We ran GGA-PBE on AlB2-type ZrB₂ [No. 191] and found that its density of electronic states g(E) within roughly 0.2 eV on either side of the Fermi level is 0.099 states/eV per atom.
We ran EAM (force field) on ordered W₀.₆₂₅Mo₀.₃₇₅ [No. 155] and found that its average volume per atom is 16.6 Å³/atom.
We ran GGA-PBEsol on α-Ta₂C (at a pressure of 9 GPa) (remark: without LO-TO splitting) and found that its highest phonon wavenumber at q = 0 (without LO–TO splitting) is 691 1/cm.
When cubic BAs (at a pressure of 10 GPa) is calculated with MACE-MPA-0 (machine-learned potential), the average volume per atom is 13.2 Å³/atom. Experiment gives BAs (F-43m) at ambient pressure a volume of 13.63 Å³/atom (diffraction).